First-principles data

compound  symmetry  system  theory  remark  calculated band gap [eV]  experimental value
ZnRu2Y2  Immm  -  GGA-PBEsol  -  0.00  -
GaCd2AgSe4  Pmn21  in the unit cell of AgCd2GaS4  HSE06 hybrid DFT  -  1.85  unstrained GaCd2AgSe4 (Pmn21): band gap 1.7 eV (293 K, optical absorption edge)
Sn2Cd2S3Te  Amm2  -  r²SCAN+rVV10  doubtful: it relaxed to a cell whose proportions differ from the given one's by over 8%  0.00  -
KLiPdF6  P312  -  DD-RSH-CAM  -  9.29  -